First-principles data

Crystal & Symmetry & Theory & Remark & Highest optical phonon frequency at Γ [1/cm] & measured \\
\hline
TlAsS$_2$ & R$\bar{3}$m, rhombohedral & r²SCAN+rVV10 & without LO-TO splitting & 268 & - \\
scheelite-type VYO$_4$ & - & r²SCAN+rVV10 & without LO-TO splitting & 852 & highest zone-centre phonon = 828 cm⁻¹ (Raman scattering) \\
CdCa$_2$As$_2$ & Cmc2$_1$, orthorhombic & r2SCAN & without LO-TO splitting & 242 & - \\
WNbRbO$_6$ & Imma, orthorhombic & r2SCAN & without LO-TO splitting & 957 & - \\